formula, symmetry, case, theory, volume [Å³/atom], experiment
L12 PtNi3, "Pm-3m, No. 221", -, LAK, 12.5, -
PbBi2Te4, "I-4m2, No. 119", -, PBE, 37.1, -
PbFCl-type SrFCl, -, +1.2% (001) biaxial strain, PBEsol, 19.5, unstrained SrFCl (P4/nmm): volume = 19.74 Å³/atom (diffraction)
AuIn2Sb2, "P-3m1, No. 164", pressure: 0.5 GPa, PBE, 25.5, -
Sc3CoGe3, "Pnma, No. 62", -, PBE, 17.6, -
TiW, "Pm-3m, No. 221", uniaxial [111] strain of -1.2%, PBEsol, 15.5, -
HfV3Si4, "Pmm2, No. 25", +2% (100) biaxial strain, PBE, 14.5, -
VRuS4, P21/c, at 5 GPa, PBEsol, 15.0, -
Cd3Ag3AsP2, "P-6, No. 174", -, PET-OMAD-S (machine-learned potential), 18.6, -
ZrMo2O8, C2/c, +2% uniaxial strain along [100], SevenNet-0 (machine-learned potential), 13.7, unstrained ZrMo2O8 (C2/c): volume = 13.00 Å³/atom (diffraction)
body-centered cubic Mo, -, +1.5% (001) biaxial strain, EAM (force field), 15.9, unstrained Mo (Im-3m): volume = 15.59 Å³/atom (diffraction)
alpha-LiAlO2, -, pressure: 12 GPa, PBE+D3, 7.5, "LiAlO2 (P41212) at ambient pressure: volume = 10.43 Å³/atom (345 K, diffraction)"
MgHfSi2O7, "C2, No. 5", -, r²SCAN+D3(BJ), 11.3, -
MgZnTe2, "R3m, No. 160", uniaxial [11-20] strain of -1.5%, PBEsol, 30.4, -
Eu2SmPt7Sb4, "C2/m, No. 12", -, PBE+U, 21.9, -
Zr2N, "P42/mnm, No. 136", uniaxial [001] strain of +1.2%, PBEsol, 15.8, -
PbSnSSe, "P4/mmm, No. 123", -, PBE, 27.6, -
CuBS2, "I-42d, No. 122", -1.2% (001) biaxial strain, PBEsol, 13.6, -
SnZnO2, "Pm, No. 6", pressure: 2 GPa, rev-vdW-DF2, 16.7, -
Li2SnTeO6, "R3, No. 146", -, SevenNet-l3i5 (machine-learned potential), 10.8, Li2SnTeO6 (Pnn2): volume = 10.89 Å³/atom (diffraction)
Si2CGe, R3m, -, PBE, 16.3, -
TiNiGe2Si2, "C2, No. 5", pressure: 10 GPa, PET-OMat-S (machine-learned potential), 13.5, -
Li4Cd2SnGeS8, Pm, -, PBEsol, 21.6, -
gamma-InSe, R3m, +1% biaxial strain in the (0001) plane, LDA, 28.5, -